Computed values

* Ni₅Cr₂O₈ (Immm): r2SCAN+U mean atomic volume 10 Å³ per atom
* KPd₄F₄ (Cmmm): r²SCAN mean atomic volume 15 Å³ per atom
* Sc₄Zr₃S₁₂ (P2/m): r²SCAN mean atomic volume 23 Å³ per atom
* Cs₂CuF₆ (I4/mmm): r²SCAN mean atomic volume 20 Å³ per atom; vs experimental value: Cs2CuF6 (Fm-3m): volume = 19.41 Å³/atom (diffraction)